Computed values

NaNbS2 (P63/mmc), -1.2% biaxial strain in the (10-10) plane by AM05 => calculated minimum vertical band gap 1.410 eV
lead strontium hafnium oxide (PbSrHf₂O₆) (Fm3̄m) by SevenNet-0 (machine-learned potential) => frequency of the lowest Γ-point optical mode (negative values denote imaginary frequencies) -158.5 cm^-1
cesium lanthanum chloride (CsLaCl₄) (R3̄m), at 6 GPa by PBEsol => length of lattice vector a 4.812 Å, unit-cell parameter c 24.79 Å, theoretical density 4.144 g/cc, average nearest-neighbor distance 2.819 Å, shortest bond length from Cs to its first coordination sphere 3.139 Å, longest Cs–neighbour distance in the first coordination sphere 3.376 Å
tantalum iridium oxide (TaIrO₄) (P2₁/c), at 5 GPa by MACE-MPA-0 (machine-learned potential) => volume 10.4 A^3/atom
copper nickel tungsten oxide (Cu₂NiWO₆) (R3) by PBEsol => DOS within ~0.2 eV of EF 0.445 states/eV per atom, spin polarization near the Fermi level -69.42 %, highest spin magnetic moment among all atomic sites 1.579 Bohr magnetons
BiVO4 (Cmmm), on the lattice of BiNbO4 by PBE => calculated electronic band gap 0.15 eV
indium selenide (InSe), freestanding sheet by HSE06@PBE => calculated electronic band gap 2.44 eV
Ta (Fm-3m) by r2SCAN => volume 18.7 A^3/atom; vs observed: Ta (P-421m): volume 18.44 Å³/atom (295 K, diffraction)